DFT results

## CdAl2HfO6 [P-3m1], +1.5% biaxial strain in the (0001) plane
PET-MAD-S 1.6 (machine-learned potential) results
V/N: 11.4 A^3/atom

## lime (CaO), P = 3 GPa
TPSS results
V/N: 13.6 A^3/atom
lab value: CaO (Fm-3m) at ambient pressure: volume 13.92 Å³/atom (298 K, diffraction)

## Cd3SeTe2 [P-3m1], P = 3 GPa
PBE results
V/N: 25.8 A^3/atom

## RbLaHfZrO6 [Cm]
PBE results
V/N: 14.5 A^3/atom

## GeSi3C3Sn [Pm]
LDA results
V/N: 13.6 A^3/atom

## TbSm2Mn2Ge3 [Cmcm]
PBE results
V/N: 21.2 A^3/atom

## Hg6SSe4Te [P3m1]
PBEsol results
V/N: 29.3 A^3/atom

## CsCl-type cesium auride [Pm-3m], ε_[001] = -1.2%, uniaxial
r2SCAN+D3(BJ) results
V/N: 37.4 A^3/atom
lab value: unstrained CsAu (Pm-3m): volume 38.71 Å³/atom (diffraction)